Task: estimate the PET-OMat-S (machine-learned potential) result for PbPd2Mn [#225] (+2.4% biaxial strain in the (001) plane).
Answer: atomic volume 18 Å^3/atom

Q: What does r2SCAN give for Cd2MgS2Se [#44] (at 2 GPa)?
A: The atomic volume is 25 Å^3/atom.

Q: What does PBEsol give for MoNi3 [Pmmn]?
A: The atomic volume is 11 Å^3/atom.
As measured, it has a volume of 11.90 Å³/atom (diffraction).

Q: What does rVV10 give for Pt2Ta2HfS10 [#12] (+0.75% biaxial strain in the (100) plane)?
A: The atomic volume is 21 Å^3/atom.

Task: estimate the r2SCAN+D4 result for NaK3Cs2H4F2 [#5].
Answer: atomic volume 23 Å^3/atom

Q: What does PET-OMat-S (machine-learned potential) give for Ir4Nb [#87]?
A: The atomic volume is 15 Å^3/atom.

Q: What does PBEsol give for In3CdBa [#119]?
A: The atomic volume is 28 Å^3/atom.

Q: What does PBEsol give for CoLa2Ge [#160]?
A: The atomic volume is 28 Å^3/atom.

Q: What does HSE06 give for Ag4Sn2Se3STe2 [P1]?
A: The atomic volume is 29 Å^3/atom.

Task: estimate the LDA result for PdNaCsH2 [#107] (+0.75% biaxial strain in the (001) plane).
Answer: atomic volume 20 Å^3/atom

Q: What does PBEsol give for ZnAgCoSc [#44]?
A: The atomic volume is 15 Å^3/atom.

Q: What does PBE0 give for HfSr2S4 [#139]?
A: The atomic volume is 26 Å^3/atom.

Q: What does PET-OMat-S+D3(BJ) (machine-learned potential) give for AlLaS2 [#6]?
A: The atomic volume is 21 Å^3/atom.

Q: What does LDA give for rock-salt TlBr [#225]?
A: The atomic volume is 33 Å^3/atom.
Measurements on TlBr (Pm-3m) find a volume of 31.52 Å³/atom (diffraction).

Task: estimate the B3LYP result for Al2In3P2As3 [#160] (+0.5% biaxial strain in the (0001) plane).
Answer: atomic volume 26 Å^3/atom

Task: estimate the HSE06 result for GeSiCSn [Cc].
Answer: atomic volume 18 Å^3/atom

Task: estimate the GFN1-xTB (tight binding) result for hcp Ru [#194] (+1% uniaxial strain along [1-100]).
Answer: atomic volume 14 Å^3/atom
As measured, unstrained Ru (P63/mmc) has a volume of 13.55 Å³/atom (diffraction).

Q: What does PBEsol give for AlNaCs2Br6 [#225]?
A: The atomic volume is 31 Å^3/atom.

Task: estimate the AM05 result for Nb2Ba2O7 [#12] (at 8 GPa).
Answer: atomic volume 15 Å^3/atom

Q: What does r2SCAN give for anticotunnite Li2S?
A: The atomic volume is 14 Å^3/atom.
Measurements on Li2S (Fm-3m) find a volume of 15.62 Å³/atom (diffraction).

Task: estimate the r2SCAN result for Ti3NiPd2Ge3 [Amm2] (+1.5% uniaxial strain along [100]).
Answer: atomic volume 15 Å^3/atom

Task: estimate the HSE06 result for PdNi2S4 [#65].
Answer: atomic volume 16 Å^3/atom

Task: estimate the HSEsol result for Y2Ni8SnGe [Immm].
Answer: atomic volume 14 Å^3/atom

Q: What does PBEsol give for TiNb2Zr3N6 [#156]?
A: The atomic volume is 11 Å^3/atom.

Task: estimate the PBEsol result for GaIn2ScN4 [#12] (+3% biaxial strain in the (010) plane).
Answer: atomic volume 12 Å^3/atom

Task: estimate the HSE06 result for LaPtAs [I41md] (+1.5% biaxial strain in the (110) plane).
Answer: atomic volume 23 Å^3/atom

Q: What does r2SCAN+rVV10 give for Ir6WZr [#123]?
A: The atomic volume is 15 Å^3/atom.

Task: estimate the PBEsol result for SrO2 [#15] (at 5 GPa).
Answer: atomic volume 13 Å^3/atom
Experiment gives SrO2 (I4/mmm) at ambient pressure a volume of 13.76 Å³/atom (diffraction).

Q: What does LDA give for Ni2CoFe [#123] (+1% biaxial strain in the (001) plane)?
A: The atomic volume is 10 Å^3/atom.

Q: What does optB88-vdW give for Ru2ZrHfSb2 [#115] (-1.2% uniaxial strain along [110])?
A: The atomic volume is 21 Å^3/atom.

Q: What does LDA give for GaYO2S [#99]?
A: The atomic volume is 15 Å^3/atom.

Task: estimate the r2SCAN result for TiTaMnIr [F-43m].
Answer: atomic volume 15 Å^3/atom